First-principles data

When orthorhombic K₂AuP [Cmcm, orthorhombic] is calculated with DFT-r2SCAN, the V/N is 28.0 Å^3/atom. In the lab, it shows a volume of 27.90 Å³/atom (diffraction). We ran r2SCAN+U on monoclinic AgCuO₂ [P2/m, monoclinic] (remark: without scattering by electrons or spins) and found that its BTE-calculated LTC along the a axis at 300 K using r2SCAN+U is 12.13 W m-1 K-1, its κ_lat,b (300 K, BTE, r²SCAN+U) is 7.39 W m-1 K-1, its lattice thermal conductivity along the c axis at 300 K (BTE, r2SCAN+U) is 14.39 W m-1 K-1, its maximum directional κL at 300 K from the r2SCAN+U phonon Boltzmann transport equation is 20.12 W m-1 K-1 and its κl,avg (300 K, isotopically pure, BTE, r²SCAN+U) is 11.85 W m-1 K-1. When ZnAl4ON4 [R3m] (temperature: 300, grain: 20) is calculated with DFT-r2SCAN, the lattice contribution to the c-axis thermal conductivity at 300 K from Boltzmann transport theory at the r2SCAN level is 23.98 W m-1 K-1. We ran r2SCAN+rVV10 on rhombohedral Ag₃Cd₅Ga₉Te₂₀ [R3, rhombohedral] and found that its magnetic moment per atom is 0.00 Bohr magnetons per atom. When Ac2Te3S2 [C2] is calculated with DFT-r2SCAN, the D_calc is 5.99 g/cm^3, the formation energy ΔEcp relative to the most competing phases is 119 meV per atom and the E_coh is 4.42 eV per atom. We ran r2SCAN with independent particles and HSE06's gap, where absorption reaches 1 per μm on ScNbO4 [I-4m2] (gap: HSE06, wavelength: 193, thickness: 500) (remark: by direct transitions alone, 0.25 eV above the indirect gap) and found that its absorption onset (α = 1 μm⁻¹) is 3.80 eV. We ran DFT-r2SCAN on rhombohedral CoBe₄B [R3m, rhombohedral] and found that its V/N is 7.3 Å^3/atom. We ran DFT-r2SCAN on V3W [Pm-3n] and found that its magnetic moment per atom is 0.00 Bohr magnetons per atom. When Al4Rh2O9 [P63/mcm] is calculated with Boltzmann equation in r2SCAN, the coherence fraction κC/(κP + κC) at 300 K from r2SCAN BTE calculations is 2.36 %, the max/min LTC anisotropy at 300 K (DFT-r2SCAN + BTE) is 1.47, the smallest principal value of the lattice thermal conductivity tensor at 300 K from the Boltzmann transport equation with r²SCAN is 23.90 W m-1 K-1, the mean phonon Γ/ω at 300 K (r2SCAN BTE) is 0.85 % and the directionally averaged lattice contribution to the thermal conductivity at 300 K (DFT, r2SCAN) is 31.3 W m-1 K-1. We ran DFT-r2SCAN on trigonal CsHf₃Bi₄Sb [P3m1, trigonal] and found that its shear modulus μ is 12 GPa and its Young modulus is 31 GPa. We ran DFT-r2SCAN on tetragonal SrLaO₂ [I4₁/amd, tetragonal] and found that its calculated Eg is 0.00 eV. When rhombohedral NaErO₂ [R3̄m, rhombohedral] is calculated with DFT-r2SCAN, the formation enthalpy is -3.12 eV per atom. When orthorhombic V₂Mn₅Co₂Ga₃ [Immm, orthorhombic] is calculated with DFT-r2SCAN, the D_calc is 7.57 g/cm^3, the formation energy ΔEcp relative to the most competing phases is 45 meV per atom, the E_coh is 3.88 eV per atom and the density of states at the Fermi level is 0.48 per eV per atom. We ran DFT-r2SCAN on Ta9Fe21Al10 [P4/m] (remark: the magnetic order is undecided) and found that its magnetic moment per atom is 0.07 Bohr magnetons per atom. When Mg4Te3Se [P-4m2] is calculated with r2SCAN+rVV10, the V/N is 31.4 Å^3/atom. When tetragonal CsInTe₂ [I4̄2d, tetragonal] (temperature: 300, bands: hse06, carriers: electrons, doping: 19) is calculated with strained cells' levels (r2SCAN, without spin-orbit coupling), the CBM deformation potential E_def is 2.6 eV. We ran DFT-r2SCAN on VW6O12 [R-3] and found that its formation enthalpy is -2.04 eV per atom. We ran DFT-r2SCAN on a (0001) slab of trigonal KHg₂AlTe₄ [P3₁21, trigonal] and found that its IP is 4.80 eV. When a (331) slab of cubic TiMoRu₂ [Fm3̄m, cubic] is calculated with DFT-PBEsol, the E_surf is 2.34 J/m². We ran DFT-r2SCAN on triclinic MnSi₃P₅ [P1, triclinic] and found that its electronic part of the relative permittivity (εel) is 17.85, its min. optical phonon freq. is 213 cm^-1, its highest optical phonon frequency for q → 0 including the nonanalytic term is 505 cm^-1, its maximum refractive index n over all polarization directions is 4.50 and its average Mn BEC is -8.16 e. When tetragonal Ga₄GeSiTe₂ [I4̄2m, tetragonal] is calculated with r2SCAN+rVV10, the V/N is 25.8 Å^3/atom. We ran DFT-r2SCAN on the (100) surface of FePtSb6 [Pn-3] (no spin) (remark: may be polar) and found that its E_surf is 0.90 J/m². We ran r2SCAN+rVV10 on monoclinic Cu₂Ge₃As₂Te₂ [Pc, monoclinic] and found that its D_calc is 5.83 g/cm^3, its formation energy ΔEcp relative to the most competing phases is 49 meV per atom, its E_coh is 3.54 eV per atom and its density of states at the Fermi level is 0.15 per eV per atom. When triclinic Zn₈Bi₃Sb₁₃ [P1, triclinic] is calculated with r2SCAN+rVV10, the D_calc is 6.03 g/cm^3, the formation energy ΔEcp relative to the most competing phases is 38 meV per atom and the E_coh is 2.40 eV per atom.